Simulation summary

MACE-MPA-0+D3(BJ) (machine-learned potential) predicts that ZrGeO<sub>4</sub> in #125 has a volume of 11 Å^3/atom. In the lab, ZrGeO4 (I41/a) shows a volume of 10.41 Å³/atom (diffraction).
EAM (force field) predicts that Mo<sub>2</sub>WAl in #10 (+0.8% equibiaxial strain in (100)) has a volume of 17 Å^3/atom.
PET-MAD-S 1.6+D3(BJ) (machine-learned potential) gives ScAuI<sub>4</sub> in #12 a volume of 34 Å^3/atom.
r²SCAN predicts that ordered Ba₀.₅Ca₀.₅HfO₃ in P4/mmm, no. 123 has a volume of 14 Å^3/atom.
GGA-PBEsol gives NbTiSiGe in #47 a volume of 15 Å^3/atom.
GFN1-xTB (tight binding) gives Nb5Se4 in I4/m a volume of 18 Å^3/atom.
PET-MAD-S 1.6 (machine-learned potential) gives Zr<sub>2</sub>LaRbO<sub>6</sub> in #38 a volume of 14 Å^3/atom.
MACE-MPA-0+D3(BJ) (machine-learned potential) gives cubic LaAlO<sub>3</sub> (uniaxial strain ε = +3% along [110]) a volume of 11 Å^3/atom. Experiment gives unstrained LaAlO3 (Pm-3m) a volume of 11.08 Å³/atom (diffraction).
CHGNet 0.3.0 (machine-learned potential) predicts that CuCo<sub>6</sub> in #166 (-1% equibiaxial strain in (0001)) has a volume of 11 Å^3/atom.
MS2 gives Zr<sub>2</sub>HfSiO<sub>8</sub> in #12 a volume of 11 Å^3/atom.
MACE-MPA-0 (machine-learned potential) gives In<sub>2</sub>ZnGeO<sub>6</sub> in #187 a volume of 13 Å^3/atom.
r2SCAN+D4 gives orthorhombic SiS<sub>2</sub> a volume of 25 Å^3/atom. In the lab, SiS2 (Ibam) shows a volume of 24.65 Å³/atom (diffraction).
PET-OMat-S (machine-learned potential) gives SnIn<sub>3</sub>Cu<sub>2</sub>Ni<sub>2</sub> in #25 a volume of 17 Å^3/atom.
rev-vdW-DF2 gives ScGe<sub>2</sub>SbTe<sub>5</sub> in #156 (+1.5% equibiaxial strain in (0001)) a volume of 30 Å^3/atom.
PET-OMAD-S (machine-learned potential) gives Ga3BAs4 in P-43m a volume of 20 Å^3/atom.
GGA-PBEsol gives Ta<sub>2</sub>NbZrSi<sub>4</sub> in #47 (at 9 GPa) a volume of 15 Å^3/atom.
PET-OMat-S (machine-learned potential) predicts that PbInPt in #74 has a volume of 23 Å^3/atom.
GGA-PBEsol predicts that Ti<sub>2</sub>Si<sub>3</sub>C<sub>3</sub>Sn<sub>2</sub> in #156 has a volume of 15 Å^3/atom.
DFT-LDA predicts that TaTiSi<sub>2</sub> in #187 (-1.2% equibiaxial strain in (010)) has a volume of 15 Å^3/atom.
r²SCAN predicts that B<sub>2</sub>NP in #8 has a volume of 10 Å^3/atom.
rVV10 gives GeWS<sub>2</sub>Se<sub>2</sub> in #8 a volume of 23 Å^3/atom.
PET-OMat-S (machine-learned potential) predicts that BiCuLi<sub>2</sub> in #225 has a volume of 17 Å^3/atom.
DFT-LDA predicts that SnZnS<sub>2</sub> in #99 has a volume of 21 Å^3/atom.
rVV10 predicts that ScGe<sub>2</sub>InTe<sub>5</sub> in #156 has a volume of 30 Å^3/atom.